In experiments on BP (F-43m), the thermal conductivity is 490 W/(m K), the thermal conductivity is 490 W/(m K) (295 K, time-domain thermoreflectance) and the thermal conductivity is 540 W/(m K).
Q: What does PET-MAD-S 1.6 (machine-learned potential) give for wurtzite BP in P63mc?
A: The mean lattice thermal conductivity at 300 K is 424.6 W/(m K), the lattice thermal conductivity across the c axis at 300 K is 438.1 W/(m K), the lattice thermal conductivity along the c axis at 300 K is 397.8 W/(m K) and the mean lattice thermal conductivity at 300 K with a single isotope of each element is 457.0 W/(m K).

Q: What does GLLB-SC give for InScO3 in P63/mmc?
A: The calculated band gap is 4.69 eV.